Computed values

Bi2Mn2O3S2 [I-4m2] by r2SCAN+rVV10 => average volume per atom 16.2 Å^3/atom
PtIr₄Mn₇ [P4̄m2] by r2SCAN meta-GGA => average volume per atom 13.9 Å^3/atom
FeF3 [I-4] by r2SCAN+U => average volume per atom 16.5 Å^3/atom; vs experimental value: FeF3 (R-3c): volume 12.98 Å³/atom (diffraction)
PdHf₅Ca [Cmcm] by r2SCAN meta-GGA => average volume per atom 22.1 Å^3/atom
Ru₂SrO₄ [P4/mmm] by r2SCAN meta-GGA => average volume per atom 13.6 Å^3/atom
GaScN₂ [Pna2₁] by r2SCAN meta-GGA => average volume per atom 12.8 Å^3/atom
CaAl5P3 [P21/m] by r2SCAN meta-GGA => average volume per atom 20.0 Å^3/atom
Bi₂PdMn₂ [I4/mmm] by r2SCAN+rVV10 => average volume per atom 21.6 Å^3/atom
NiSi [P6/mmm] by r2SCAN meta-GGA => average volume per atom 12.6 Å^3/atom; vs experimental value: NiSi (Pnma): volume 12.10 Å³/atom (diffraction)
RuW [Pmma], spin polarization neglected by r2SCAN meta-GGA => average volume per atom 14.7 Å^3/atom
VNbO₄F₂ [Pna2₁] by r2SCAN+rVV10 => average volume per atom 12.7 Å^3/atom
ZnY₂As₂Se [R3m] by r2SCAN+rVV10 => average volume per atom 23.9 Å^3/atom
Cr4Sb2P3 [Pm] by r2SCAN+rVV10 => average volume per atom 17.0 Å^3/atom
TiGa₂O₂ [P1̄] by r2SCAN meta-GGA => average volume per atom 14.3 Å^3/atom
V₂HfO₅ [P2₁/c] by r2SCAN+U+rVV10 => average volume per atom 10.9 Å^3/atom
Mg₃PN [R3̄c] by r2SCAN meta-GGA => average volume per atom 14.4 Å^3/atom
Al₂WAs₄ [P1] by r2SCAN+rVV10 => average volume per atom 20.6 Å^3/atom
NiAuTe [C2/m] by r2SCAN meta-GGA => average volume per atom 18.5 Å^3/atom
RuIn₂O₅ [C2/c] by r2SCAN meta-GGA => average volume per atom 12.3 Å^3/atom
FeNiFr₂O₄ [P2₁/m] by r2SCAN+U => average volume per atom 19.1 Å^3/atom
Mg2Zn2SiN4 [Pbca] by r2SCAN meta-GGA => average volume per atom 11.5 Å^3/atom
NbTiScO₆ [P4̄2₁m], spin polarization neglected by r2SCAN meta-GGA => average volume per atom 11.4 Å^3/atom
AuSbF₂ [C2] by r2SCAN+rVV10 => average volume per atom 17.4 Å^3/atom
InNiTlI₆ [P1̄] by r2SCAN+U => average volume per atom 46.6 Å^3/atom